DFT results

tetragonal ZrTiPt$_{2}$Si$_{2}$ (No. 115), -1.5% biaxial strain parallel to (001); r2SCAN meta-GGA; lattice parameter a: 4.172 Å; cell length c: 6.099 Å; density: 9.156 g/cc; average nearest-neighbor distance ⟨d$_{NN}$⟩: 2.570 Å; shortest Pt–neighbor distance in the first coordination shell: 2.539 Å; distance from platinum to the furthest atom in its first coordination sphere: 2.630 Å
rhombohedral CdGaAsS (No. 160); r2SCAN meta-GGA; lattice parameter a: 4.049 Å; cell length c: 20.21 Å; density: 5.017 g/cc; average nearest-neighbor distance ⟨d$_{NN}$⟩: 2.419 Å
Cs3TlF4 (R3m), -2% biaxial strain in the (0001) plane; HSE06 hybrid DFT; lattice parameter a: 8.374 Å; cell length c: 10.62 Å; density: 5.247 g/cc; average nearest-neighbor distance ⟨d$_{NN}$⟩: 2.708 Å; shortest Tl–neighbor distance in the first coordination shell: 2.428 Å; distance from thallium to the furthest atom in its first coordination sphere: 2.428 Å
trigonal BaSi$_{2}$, [11$\bar{2}$0] axis strained uniaxially by -2.4%; r2SCAN meta-GGA; lattice parameter a: 4.056 Å; cell length c: 5.406 Å; density: 4.241 g/cc; average nearest-neighbor distance ⟨d$_{NN}$⟩: 2.712 Å; shortest Ba–neighbor distance in the first coordination shell: 3.306 Å; distance from barium to the furthest atom in its first coordination sphere: 3.316 Å; vs observed: BaSi2 (high-pressure form, EuGe2 type, P-3m1): a = 4.047, c = 5.33 Å (X-ray diffraction), density = 4.26 g/cm³
orthorhombic TaWMo$_{2}$ (No. 65); r2SCAN meta-GGA; lattice parameter a: 3.187 Å; lattice constant b: 4.537 Å; cell length c: 8.975 Å; density: 14.25 g/cc; average nearest-neighbor distance ⟨d$_{NN}$⟩: 2.728 Å
rhombohedral Cd$_{6}$HgS$_{6}$Se (No. 160); HSE06 hybrid DFT; lattice parameter a: 4.191 Å; cell length c: 71.86 Å; density: 5.223 g/cc; average nearest-neighbor distance ⟨d$_{NN}$⟩: 2.556 Å
Mg5Ag3 (Cmmm); r2SCAN meta-GGA (remark: doubtful: the k-mesh, or the interpolation on it, may be too coarse); lattice parameter a: 6.830 Å; lattice constant b: 9.449 Å; cell length c: 4.671 Å
trigonal Cd$_{5}$Hg$_{3}$S$_{8}$ (No. 156), -3% biaxial strain parallel to (0001); HSE06 hybrid DFT; lattice parameter a: 4.053 Å; cell length c: 27.91 Å; density: 5.941 g/cc; average nearest-neighbor distance ⟨d$_{NN}$⟩: 2.526 Å; shortest Cd–neighbor distance in the first coordination shell: 2.519 Å; distance from cadmium to the furthest atom in its first coordination sphere: 2.535 Å
monoclinic In$_{3}$N$_{2}$ (No. 12); rVV10; lattice parameter a: 5.971 Å; lattice constant b: 3.450 Å; cell length c: 8.153 Å; density: 7.594 g/cc; average nearest-neighbor distance ⟨d$_{NN}$⟩: 2.409 Å; average distance d$_{avg}$ from In to the 3 nearest atoms: 2.410 Å
rock-salt HfN (No. 225); r2SCAN meta-GGA; lattice parameter a: 4.525 Å; density: 13.80 g/cc; average nearest-neighbor distance ⟨d$_{NN}$⟩: 2.263 Å; average distance d$_{avg}$ from Hf to the 6 nearest atoms: 2.263 Å; vs observed: a = 4.525 Å, density = 14 g/cm³
tetragonal AgCuHgSnS$_{4}$ (No. 82); r2SCAN meta-GGA; lattice parameter a: 5.737 Å; cell length c: 11.14 Å; density: 5.604 g/cc; average nearest-neighbor distance ⟨d$_{NN}$⟩: 2.378 Å
trigonal CaMg$_{2}$AsSb (No. 156); r2SCAN meta-GGA; lattice parameter a: 4.505 Å; cell length c: 7.358 Å; density: 3.664 g/cc; average nearest-neighbor distance ⟨d$_{NN}$⟩: 2.808 Å
orthorhombic KCaBr$_{3}$ (No. 63), -2.25% biaxial strain parallel to (001); HSE06 hybrid DFT; lattice parameter a: 4.192 Å; lattice constant b: 14.02 Å; cell length c: 10.94 Å; density: 3.294 g/cc; average nearest-neighbor distance ⟨d$_{NN}$⟩: 2.970 Å; shortest Ca–neighbor distance in the first coordination shell: 2.897 Å
monoclinic Ba$_{2}$AgAuSb$_{2}$ (No. 7); r2SCAN meta-GGA; lattice parameter a: 6.759 Å; lattice constant b: 6.762 Å; cell length c: 8.978 Å; density: 7.187 g/cc; average nearest-neighbor distance ⟨d$_{NN}$⟩: 3.050 Å; cell angle beta (conventional cell): 112.1 °
monoclinic In$_{3}$Ga$_{3}$Sb$_{2}$P$_{4}$ (No. 8), +0.8% biaxial strain parallel to (001); r2SCAN meta-GGA; lattice parameter a: 15.72 Å; lattice constant b: 4.185 Å; cell length c: 9.777 Å; density: 4.941 g/cc; average nearest-neighbor distance ⟨d$_{NN}$⟩: 2.480 Å; shortest Sb–neighbor distance in the first coordination shell: 2.610 Å
Si6GeCSn4 (C2), +2.4% biaxial strain in the (001) plane; r2SCAN meta-GGA; lattice parameter a: 5.786 Å; lattice constant b: 17.49 Å; cell length c: 5.534 Å; density: 4.318 g/cc; average nearest-neighbor distance ⟨d$_{NN}$⟩: 2.324 Å; shortest Sn–neighbor distance in the first coordination shell: 2.305 Å
orthorhombic Ca$_{2}$PtAu (No. 38); r2SCAN meta-GGA; lattice parameter a: 4.438 Å; lattice constant b: 3.978 Å; cell length c: 10.82 Å; density: 8.207 g/cc; average nearest-neighbor distance ⟨d$_{NN}$⟩: 2.919 Å
Be2Hg4TeSe5 (Cm); r2SCAN meta-GGA; lattice parameter a: 7.246 Å; lattice constant b: 12.36 Å; cell length c: 6.844 Å; density: 7.276 g/cc; average nearest-neighbor distance ⟨d$_{NN}$⟩: 2.395 Å; cell angle beta (conventional cell): 90.72 °
trigonal Mo$_{2}$C (No. 162); DFT (PBEsol); lattice parameter a: 5.184 Å; cell length c: 4.729 Å; density: 9.229 g/cc; average nearest-neighbor distance ⟨d$_{NN}$⟩: 2.090 Å; vs observed: Mo2C (hexagonal, P63/mmc): density = 8.9 g/cm³
trigonal AlB$_{7}$N$_{8}$ (No. 156); r2SCAN meta-GGA; lattice parameter a: 2.620 Å; cell length c: 17.36 Å; density: 3.455 g/cc; average nearest-neighbor distance ⟨d$_{NN}$⟩: 1.574 Å; shortest B–neighbor distance in the first coordination shell: 1.532 Å; distance from boron to the furthest atom in its first coordination sphere: 1.604 Å
rhombohedral Ta$_{2}$Nb$_{2}$C$_{3}$ (No. 160); r2SCAN meta-GGA; lattice parameter a: 3.128 Å; cell length c: 30.73 Å; density: 11.17 g/cc; average nearest-neighbor distance ⟨d$_{NN}$⟩: 2.197 Å
hexagonal IrPb (No. 194); r2SCAN meta-GGA; lattice parameter a: 4.141 Å; cell length c: 5.662 Å; density: 15.78 g/cc; average nearest-neighbor distance ⟨d$_{NN}$⟩: 2.778 Å; average distance d$_{avg}$ from Pb to the 6 nearest atoms: 2.778 Å; vs observed: a = 3.993, c = 5.566 Å (diffraction)
trigonal Sc$_{4}$Ga$_{2}$CN (No. 164); DFT (PBEsol); lattice parameter a: 3.227 Å; cell length c: 14.24 Å; density: 4.465 g/cc; average nearest-neighbor distance ⟨d$_{NN}$⟩: 2.412 Å
delafossite ScCuO$_{2}$ (No. 166); HSE06 hybrid DFT; lattice parameter a: 3.229 Å; cell length c: 17.11 Å; density: 4.532 g/cc; average nearest-neighbor distance ⟨d$_{NN}$⟩: 1.908 Å; average distance d$_{avg}$ from Cu to the 2 nearest atoms: 1.837 Å; vs observed: a = 3.22, c = 17.099 Å (delafossite)